First-principles data

- BiSrS₂F (P4/nmm): r2SCAN+rVV10 volume per atom 22.6 Å³ per atom [experimental value: volume 22.98 Å³/atom (300 K, diffraction)]
- LuBi3(AsO4)4 (P-4m2): DFT-r2SCAN volume per atom 13.8 Å³ per atom
- ZnNdON (P6₃mc): DFT-r2SCAN calculated density 5.50 g/cm³, formation energy ΔEcp relative to the most competing phases 170 meV/atom
- CuBi₂TlSe₄ (R3m): DFT-HSE06 calculated band gap Eg 0.76 eV